{"compound": "Al4CuNi", "space_group": "C2/m, no. 12", "method": "MACE-MPA-0 (machine-learned potential)", "B_0 [GPa]": 114}
{"compound": "Rh2MgCa2", "space_group": "Immm, no. 71", "method": "DFT-PBEsol", "B_0 [GPa]": 69}
{"compound": "Ni2Ru5Si2Ge2", "space_group": "P3m1, no. 156", "method": "MACE-MPA-0 (machine-learned potential)", "B_0 [GPa]": 221}
{"compound": "CdGaPSe", "space_group": "R3m", "method": "DFT-PBEsol", "B_0 [GPa]": 65}
{"compound": "Cs3WO8", "space_group": "I-42m", "method": "PET-OMat-S (machine-learned potential)", "B_0 [GPa]": 23}
{"compound": "Sc4ZrAg5", "space_group": "P4/mmm", "method": "PET-OMAD-S (machine-learned potential)", "B_0 [GPa]": 90}
{"compound": "NiCs2IClBr2", "space_group": "Pm, no. 6", "method": "DFT-HSE06", "B_0 [GPa]": 8}
{"compound": "gamma′-AlNi3", "space_group": "Pm-3m, no. 221", "method": "DFT-HSE06", "B_0 [GPa]": 182, "expt.": "bulk modulus = 179.3 GPa (L1_2)"}
{"compound": "Zr3VMoC5", "space_group": "Cm", "method": "PET-OMat-S (machine-learned potential)", "B_0 [GPa]": 238}
{"compound": "Cu3Ta", "space_group": "P63/mmc, no. 194", "method": "EAM (force field)", "B_0 [GPa]": 180}
{"compound": "Ir3Pd3Cr2", "space_group": "Fmmm, no. 69", "method": "PET-OMat-S (machine-learned potential)", "B_0 [GPa]": 215}
{"compound": "rock-salt CdO", "method": "DFT-r2SCAN", "B_0 [GPa]": 150, "expt.": "bulk modulus = 147 GPa (powder, high-pressure X-ray diffraction)"}